Computed values

Within SCAN, In$_3$AlP$_4$ (No. 38) (+2% uniaxial strain along [010]) is found to have a calculated E$_g$^dir of 1.218 eV. In experiments on In3AlP4 (alloy, P63mc), the band gap is 2.05 eV (nanostructure, 300 K, cathodoluminescence).